In4RhPr (space group Cmcm, no. 63)
functional: r²SCAN+rVV10, with independent particles
film k at 193 nm: 2.17
thin-film refractive index (n) at λ = 193 nm: 1.02

AlScCO (space group P6_3mc, no. 186)
functional: r²SCAN with the gap of HSE06, with independent particles
film k at 193 nm: 0.96
thin-film refractive index (n) at λ = 193 nm: 2.72

Sc2PbTe4 (space group C2/m, no. 12)
functional: r²SCAN
calculated bandgap energy: 0.54 eV

Sc2GeTe4 (space group C2/m, no. 12)
functional: r²SCAN+rVV10, from the elastic constants
polycrystalline longitudinal sound velocity: 3.75 km s⁻¹
polycrystalline shear wave velocity vs: 2.15 km s⁻¹
ΘD (elastic): 230 K

Al3CuAs2Se2 (space group P-4m2, no. 115)
functional: Boltzmann equation in r²SCAN
coherence fraction κC/(κP + κC) at 300 K from r2SCAN BTE calculations: 0.78 %
κL,max/κL,min at 300 K (r2SCAN, BTE): 2.09
300 K lattice thermal conductivity (LTC) in the lowest-κ direction from r2SCAN Boltzmann transport calculations: 5.91 W m⁻¹ K⁻¹
mean phonon Γ/ω at 300 K (r2SCAN BTE): 1.07 %
lattice thermal conductivity (κxx + κyy + κzz)/3 at 300 K (r2SCAN, BTE): 10.21 W m⁻¹ K⁻¹
r2SCAN orientationally averaged lattice thermal conductivity κ_lat for 20 nm grains at 300 K: 2.8 W m⁻¹ K⁻¹

Ti12Zr6O (space group R-3m, no. 166)
functional: linear response in r²SCAN
electron-phonon coupling parameter λel-ph: 0.64

Lu2AsTe (space group R-3m, no. 166)
functional: r²SCAN
spin polarization of the current (negative for minority spin): 0.00 %
ħω_p (minimum over directions): 3.12 eV
ωp (maximum over directions): 4.59 eV
product of bulk resistivity and electron mean free path: 20.0 10⁻¹⁶ Ω m²
resistivity × electron MFP, best axis: 16.5 10⁻¹⁶ Ω m²
ρλ along the worst axis: 34.8 10⁻¹⁶ Ω m²

GaCd2CuTe4 (space group I-42m, no. 121)
functional: r²SCAN's bands fitted to HSE06's (with spin-orbit coupling)
HSE06+SOC band gap of the bands used: 1.09 eV

TiS3 (titanium trisulphide) (space group P2_1/m, no. 11), (100) surface
functional: r²SCAN+D4
E_surf: 0.30 J/m^2

YInB2O6 (space group R-3, no. 148)
functional: r²SCAN
r2SCAN-BTE phonon thermal conductivity at 300 K, maximised over all directions: 11.02 W m⁻¹ K⁻¹

orthorhombic yttrium manganate
functional: HSE06
calculated minimum direct band gap: 2.89 eV
calculated band gap including spin-orbit coupling: 2.72 eV
measured: YMnO3 (P63cm): optical gap = 1.35 eV (powder, absorption edge); YMnO3 (hexagonal, P63cm): optical gap = 1.28 eV (single crystal, 298 K, absorption edge)

Bi3Ca7O2 (space group I4/mmm, no. 139)
functional: r²SCAN, intrinsic part, bands filled at 300 K
r2SCAN SHC: -42 ħ/e S/cm
r2SCAN spin Hall conductivity with spin polarization parallel to the spin current: 47 ħ/e S/cm

Nd2Te4O11(101) surface (space group C2/c, no. 15)
functional: r²SCAN
E_surf: 0.38 J/m^2

Li2Cs2GeO4(101) surface (space group P-1, no. 2)
functional: r²SCAN
E_surf: 0.31 J/m^2

BiAl2As (space group I-42d, no. 122)
functional: r²SCAN+rVV10
κL along a at 300 K (BTE, r2SCAN): 20.34 W m⁻¹ K⁻¹
b-axis κl at T = 300 K obtained by solving the BTE with the r²SCAN functional: 20.34 W m⁻¹ K⁻¹
κL along c at 300 K (r2SCAN-BTE): 17.18 W m⁻¹ K⁻¹
mean free path above which phonons carry half of the heat at 300 K (Boltzmann transport, r²SCAN): 352.5 nm
average LTC at 300 K excluding isotope scattering, from r2SCAN Boltzmann transport calculations: 19.29 W m⁻¹ K⁻¹
4-phonon to total scattering rate ratio for heat-carrying modes (phonon BTE, r2SCAN, 300 K): 10.7 %

Mo2Bi3AsO12 (space group P1, no. 1)
functional: r²SCAN
K0: 48 GPa

CuAu-ordered Ga0.5Al0.5N, temperature: 300, carriers: electrons, doping: 19
functional: AMSET in r²SCAN with spin-orbit coupling
μe (AMSET, 300 K): 1084 cm²/(V s)
S (AMSET, ne = 10¹⁹ cm⁻³, T = 300 K): -135 uV/K
(S²σ)_max (n-type, T = 300 K, AMSET): 6.9 μW/(cm K²)
measured: Ga0.5Al0.5N (alloy, P63mc): electron mobility = 74 cm²/(V s) (film, 4.4e+18 carriers per cm³, n-type, Si-In co-doped)

HgAs2 (space group P-3m1, no. 164)
functional: HSE06
calculated minimum direct band gap: 1.43 eV

Sr2SnBi2 (space group Immm), (110) surface
functional: r²SCAN+rVV10
E_surf: 0.58 J/m^2

Be2MgS3 (space group Cc, no. 9)
functional: HSE06
calculated bandgap energy: 4.09 eV

Nb6SrO16 (space group Cm, no. 8)
functional: G₀W₀@r²SCAN, with spin-orbit coupling where it matters, averaged at 300 K, over all directions
mean G₀W₀ electron effective mass: 0.999 mₑ

HgCaO2 (space group R-3m, no. 166)
functional: HSE06
calculated minimum direct band gap: 4.25 eV

L10 iron palladium
functional: r²SCAN
elastic shear modulus: 73 GPa
E: 193 GPa

Sn2CuSb3 (space group Cc, no. 9)
functional: r²SCAN+rVV10
elastic shear modulus: 24 GPa
E: 62 GPa